First-principles data

The (001) surface of β-OsP4 (P-1) (11.7 Å film) was studied in optB88-vdW, where its electron affinity χ equals 4.9 eV.
Within PBEsol+D3(BJ), a neutral selenium vacancy in germanium diselenide (I-42d) (30-atom simulation cell, Ge-rich chemical potentials) (remark: doubtful: it includes the strain energy of another functional's geometry) is found to have a formation energy E_f of 1.2 eV.
The (010) face of GaMg2Ge (P21/m) (6.0 Å thick layer) was studied in r²SCAN+SOC (remark: doubtful: it includes the strain energy of another functional's geometry), where its specific surface energy equals 0.8 J/m2.
The (100) face of In8Ag (I4/mmm) (9.8 Å thick layer) was studied in r²SCAN+rVV10 (remark: doubtful: it includes the strain energy of another functional's geometry), where its specific surface energy equals 0.5 J/m2.
Within DFT (PBEsol), La substituting for Nd in NdP (Fm-3m) (1 in 16) (remark: doubtful) is found to have a substitution energy E_sub of -0.1 eV.
The (010) face of Ag2MgSiSSe3 (Cm) (16.2 Å thick layer) was studied in DFT (r2SCAN), where its specific surface energy equals 0.4 J/m2.
Within DFT (r2SCAN), an antimony substitutional on phosphorus in a sheet of YPSe4 (substituted fraction x = 1/6) is found to have a VBM depth below vacuum of 6.3 eV.
Within DFT (r2SCAN), the (100) face of InZn2LaMg (I-4m2) (6.6 Å thick layer) is found to have an average nearest-neighbor distance of 2.720 Å, a vertical distance between the film's topmost and bottommost nuclei of 4.681 Å and a smallest interatomic separation of 2.409 Å.
Within HISS, the (010) face of Zn3STe2 (Imm2) (12.4 Å thick layer) is found to have a VBM depth below vacuum of 6.0 eV.
Within r²SCAN+D3(BJ), the (10-10) surface of Hf3IrAl3Si2 (P-62m) (5.7 Å film) is found to have a DOS near EF (about ±0.2 eV) of 0.367 states/eV per atom.
Within DFT (r2SCAN), the (100) surface of Ca4BiTe2Br (I4/mmm) (12.5 Å film) is found to have a calculated energy gap of 1.6 eV.
Within hybrid DFT (HSE06), the (11-20) face of Zr3YC2S2 (P3m1) (3.4 Å thick layer) is found to have a DOS near EF (about ±0.2 eV) of 0.326 states/eV per atom.
Within DFT (PBEsol), a tantalum substitutional on zirconium (site 1 of 2) in InZr3 (I4/mmm) (substituted fraction x = 1/27) is found to have a DOS near EF (about ±0.4 eV) of 0.978 states/eV per atom.
Within BEEF-vdW, the (101) face of Al5NiRu4 (P4/mmm) (11.7 Å thick layer) (remark: doubtful: it includes the strain energy of another functional's geometry) is found to have a specific surface energy of 2.7 J/m2.
Within hybrid DFT (HSE06), the (001) surface of NbAu2 (Cmcm) (9.6 Å film) (remark: doubtful: the cells may differ in a second way, such as a distortion that only some of them made, so their differences needn't come from the stated change) is found to have a DOS near EF (about ±0.2 eV) of 0.371 states/eV per atom.
The neutral hafnium self-interstitial in ordered Hf0.5Zr0.5In0.5Al0.5 (P4mm) (32-atom supercell, referenced to the pure elements) was studied in DFT (r2SCAN), where its formation energy E_f equals 4.4 eV.
A neutral arsenic-on-aluminum antisite (next to 4 As) in Al3In3P2As4 (C222) (24-atom supercell, referenced to the pure elements) was studied in rev-vdW-DF2 (remark: doubtful: it includes the strain energy of another functional's geometry), where its formation energy E_f equals 2.5 eV.
Ga4N3As (Cm) was studied in r²SCAN+SOC, where its DOS near EF (about ±0.4 eV) equals 0.053 states/eV per atom.
A neutral W-on-Mo antisite in W7Mo (Im-3m) (32-atom cell, Mo-rich) was studied in DFT (PBEsol), where its formation energy E_f equals 0.0 eV.
Within HSEsol, ordered Hf1.5Zr0.5Ni2GaSb (C2) is found to have a calculated energy gap of 0.6 eV.
Sc2Ir3Ga (P-3m1) was studied in DFT (PBEsol), where its DOS near EF (about ±0.4 eV) equals 0.172 states/eV per atom, its G_Hill equals 95.56 GPa, its VRH Young's modulus equals 247.7 GPa, its elastic constant C11 equals 335.2 GPa, its elastic constant C12 equals 139.6 GPa and its elastic constant C13 equals 132.2 GPa.
Within PBEsol+SOC, the (11-20) face of AuMn2N (R-3m) (4.3 Å thick layer) (remark: doubtful) is found to have a work function φ of 4.4 eV.
A sheet of Nb3WSe8 (Cm) (1 layer) was studied in HSE06+D3(BJ), where its work function φ equals 5.6 eV.
Within DFT (PBEsol), a carbon substitutional on oxygen (site 4 of 4) in monoclinic lanthanum tantalate (substituted fraction x = 1/16) (remark: doubtful) is found to have a calculated widest band gap in the vicinity of the Fermi level of 1.012 eV.
When TbTaO4 (C2/c) is measured, the band gap is 4.0 eV (optical transmittance). Within DFT (PBEsol), M-terbium tantalate (remark: doubtful: the gap is so narrow that the bands may be crossed or inverted) is found to have a calculated energy gap of 0.1 eV.
A copper substitutional on aluminum in aluminum antimonide (substituted fraction x = 1/27) was studied in DFT (PBEsol) (remark: doubtful: the moment doesn't fit the electron count, so bands are partly filled on this k-mesh), where its total spin magnetic moment of the cell equals 0.742 μ_B and its maximum atom-resolved spin moment equals 0.089 μ_B.
Within rev-vdW-DF2, Ba4GeBr4 (C2/m) (remark: doubtful) is found to have a hole conductivity effective mass (directional harmonic mean) of 0.615 m0.
Within DFT-LDA, the (11-20) face of InAuZr (P63mc) (6.9 Å thick layer) (remark: doubtful: it includes the strain energy of another functional's geometry) is found to have a specific surface energy of 1.8 J/m2.
Within hybrid DFT (HSE06), ordered Hf0.125Zr0.875N (P-6m2) is found to have a DOS near EF (about ±0.4 eV) of 0.204 states/eV per atom.
Within HSE12s+SOC, a thin film exposing the (0001) face of Sn3In (approx. thickness 11 Å, Ga instead of the outermost In) is found to have a calculated energy gap of 0.0 eV.
A neutral phosphorus vacancy (site 5 of 8) in ordered Ga0.625Al0.375P (Cm) (32-atom supercell, referenced to the pure elements) was studied in PET-OMat-S (machine-learned potential), where its formation energy E_f equals 3.1 eV.
A neutral scandium vacancy (site 2 of 2) in AlIn3Sc2N6 (Pmm2) (48 atoms per supercell) was studied in hybrid DFT (HSE06) (remark: doubtful), where its total spin magnetic moment of the cell equals 3 μ_B.